{"compound": "In₂Bi", "space_group": "P6/mmm", "method": "r²SCAN", "theoretical E_gap [eV]": 0.00}
{"compound": "K₂MoCl₃Br₃", "space_group": "R3m", "system": "-1.5% uniaxial strain along [0001]", "method": "PET-OMat-S (machine-learned potential)", "mean atomic volume [Å3/atom]": 30.8}
{"compound": "α-cristobalite-type CO₂", "space_group": "P4₁2₁2", "system": "at 9 GPa", "method": "r²SCAN", "enthalpy difference with respect to the P6222 structure [meV atom⁻¹]": -295.1}
{"compound": "Cu2Cr2V2O11", "space_group": "C2/m", "method": "PBE+U", "mean atomic volume [Å3/atom]": 12.2}
{"compound": "FePt₂Ni₉", "space_group": "P4/mmm", "system": "+2% uniaxial strain along [001]", "method": "PBE", "electronic density of states near the Fermi level (within about 0.4 eV) [states/eV per atom]": 1.284, "spin polarization around the Fermi energy [%]": -55.14, "maximum atom-resolved spin moment [μB]": 2.916, "E(ε) − E(0) [meV atom⁻¹]": 1.939, "uniaxial stress (tension positive) [GPa]": 3.016}
{"compound": "omega-Ti", "system": "at 2 GPa", "method": "rev-vdW-DF2", "mean atomic volume [Å3/atom]": 16.5, "lab value": "Ti (P63/mmc) at ambient pressure: volume 17.66 Å³/atom (diffraction)"}
{"compound": "RbScHf₂O₆", "space_group": "Amm2", "system": "at 2.5 GPa", "method": "r²SCAN", "hole eff. mass (directional harmonic avg.) [m₀]": 1.753}
{"compound": "TlGaTe₂", "space_group": "I4/mcm", "system": "-4.5% uniaxial strain along [001]", "method": "r²SCAN", "remark": "without LO-TO splitting", "highest phonon wavenumber at q = 0 (without LO–TO splitting) [cm⁻¹]": 236}
{"compound": "Sn₃SiGe₂", "space_group": "Imm2", "system": "+1% biaxial strain in the (001) plane", "method": "LDA", "remark": "doubtful", "electronic density of states near the Fermi level (within about 0.2 eV) [states/eV per atom]": 0.061}
{"compound": "TaGe₂Sb", "space_group": "P3m1", "method": "r2SCAN+rVV10", "electronic density of states near the Fermi level (within about 0.4 eV) [states/eV per atom]": 0.467}
{"compound": "Ba₂TiSnO₆", "space_group": "Fm-3m", "system": "+0.8% biaxial strain in the (001) plane", "method": "PBEsol", "mean atomic volume [Å3/atom]": 13.4}
{"compound": "Ag", "space_group": "C2/m", "method": "PBE", "theoretical E_gap [eV]": 0.00, "lab value": "Ag (Fm-3m): band gap 0 eV (a metal, no gap)"}
{"compound": "Ta2WReS8", "space_group": "Pmm2", "system": "+2% biaxial strain in the (010) plane", "method": "PBE+D3(BJ)", "electronic density of states near the Fermi level (within about 0.4 eV) [states/eV per atom]": 0.216, "E(ε) − E(0) [meV atom⁻¹]": 11.49, "average of the two in-plane principal stresses (tension taken as positive) [GPa]": 5.153}
{"compound": "TaW₂", "space_group": "Fmmm", "system": "-2.4% uniaxial strain along [001]", "method": "MACE-MPA-0 (machine-learned potential)", "E(ε) − E(0) [meV atom⁻¹]": 9.203, "uniaxial stress (tension positive) [GPa]": -7.311}
{"compound": "WS₂", "space_group": "P6₃/mmc", "system": "+3% biaxial strain in the (0001) plane, other dimensions held", "method": "PBE+D3(BJ)", "static εr": 11.9}
{"compound": "Mg2Ge2N3Cl3", "space_group": "R3", "method": "PBEsol", "hole eff. mass (directional harmonic avg.) [m₀]": 1.329}
{"compound": "SnGe₃SSe₃", "space_group": "Pm", "system": "at 4 GPa", "method": "HSE06", "theoretical E_gap [eV]": 0.70}
{"compound": "HfS2", "system": "sheet, +4% uniaxial strain along a shortest lattice vector", "method": "LDA", "theoretical minimum direct band gap [eV]": 1.541}
{"compound": "CoB", "space_group": "Pnma", "system": "+2.4% uniaxial strain along [010]", "method": "PBE", "remark": "doubtful", "electronic density of states near the Fermi level (within about 0.2 eV) [states/eV per atom]": 0.183}
{"compound": "ordered Sn₀.₇₅Si₀.₂₅S₂", "space_group": "R-3m", "method": "PET-OMAD-S (machine-learned potential)", "c44 [GPa]": 30.38, "Poisson's ratio (Voigt–Reuss–Hill average)": 0.237, "longitudinal sound speed in the polycrystalline material [km/s]": 4.532, "shear sound speed (polycrystalline) [km/s]": 2.662, "elastic Debye temperature θD [K]": 315.4}
{"compound": "NbMoSe₂S₂", "space_group": "P-6m2", "method": "LDA", "theoretical E_gap [eV]": 0.00}
{"compound": "gamma-ZrH", "space_group": "P4₂/mmc", "method": "PBEsol", "electronic density of states near the Fermi level (within about 0.2 eV) [states/eV per atom]": 0.542}
{"compound": "SiGe₂N₄", "space_group": "P2₁/m", "method": "PBEsol", "mean atomic volume [Å3/atom]": 11.7}
{"compound": "TiO₂(B)", "space_group": "C2/m", "system": "-1% biaxial strain in the (001) plane", "method": "PBEsol", "mean atomic volume [Å3/atom]": 11.7, "lab value": "unstrained TiO2 (P42/mnm): volume 10.41 Å³/atom (diffraction)"}
{"compound": "ordered Ge₀.₂₅Sn₀.₇₅O", "system": "sheet", "method": "r²SCAN", "VBM depth below vacuum [eV]": 5.74}
{"compound": "NbAs", "space_group": "I4₁md", "system": "+3% biaxial strain in the (100) plane", "method": "PBEsol", "lattice constant c [Å]": 11.94, "volumetric mass density [g/cm^3]": 7.882, "mean nearest-neighbour distance [Å]": 2.626, "smallest first-neighbour distance of niobium [Å]": 2.621, "maximum first-shell bond length around niobium [Å]": 2.647, "lattice strain Δd/d0 of the (100) planes [%]": -2.732, "lab value": "unstrained NbAs (tetragonal, I41md): a = 3.454, c = 11.684 Å (powder, 300 K, synchrotron XRD), density 7.93 g/cm³"}
{"compound": "TiMoVN3", "space_group": "Imm2", "method": "MACE-MPA-0 (machine-learned potential)", "mean atomic volume [Å3/atom]": 9.4}
{"compound": "V₇WCN₅", "space_group": "Amm2", "system": "+5.4% shear strain between [100] and [010]", "method": "PBE", "electronic density of states near the Fermi level (within about 0.4 eV) [states/eV per atom]": 0.575, "E(ε) − E(0) [meV atom⁻¹]": 18.17, "shearing stress (τ) [GPa]": 10.72}
{"compound": "W2GeSi3", "space_group": "Aem2", "method": "LDA", "electronic density of states near the Fermi level (within about 0.4 eV) [states/eV per atom]": 0.151}
{"compound": "HfTiO4", "space_group": "I-4m2", "system": "+0.5% biaxial strain in the (110) plane", "method": "SCAN", "remark": "doubtful", "hole eff. mass (directional harmonic avg.) [m₀]": 2.529}
{"compound": "HfTiNbN₃", "space_group": "Cmcm", "method": "MACE-MPA-0 (machine-learned potential)", "highest Γ-point phonon frequency of the simulation cell [cm⁻¹]": 511.7, "E − E(I4mm ordering) [meV atom⁻¹]": 6.916}
{"compound": "ordered ZnS₀.₆Te₀.₄", "space_group": "C2", "system": "+2% uniaxial strain along [010]", "method": "Stillinger-Weber (force field)", "E(ε) − E(0) [meV atom⁻¹]": 2.101, "uniaxial stress (tension positive) [GPa]": 1.444}